Calculated properties

formula & symmetry & measured & method & volume [Å³ per atom] \\
\hline
tetragonal Sr$_2$CuInO$_3$Se & P4/nmm & - & DFT-HSE06 & 16.9 \\
hexagonal TiZn$_3$ & P6$_3$/mmc & TiZn3 (Pm-3m): volume 15.20 Å³/atom (diffraction) & DFT-r2SCAN & 14.4 \\